Q: What does PBE+D3(BJ) give for MnBiInTe4 (R3m, No. 160)?
A: The cell volume per atom is 29.2 Å³ per atom.

Q: What does PET-OMat-S (machine-learned potential) give for TiNbSiGe (Pmmn, No. 59)?
A: The cell volume per atom is 16.0 Å³ per atom.

Task: estimate the PET-OMAD-S (machine-learned potential) result for δ-AuSn (P63/mmc).
Answer: cell volume per atom 22.5 Å³ per atom
Measurements on it find a volume of 22.35 Å³/atom (diffraction).

Q: What does r2SCAN give for Nb4CN3 (Pm-3m, No. 221)?
A: The cell volume per atom is 10.9 Å³ per atom.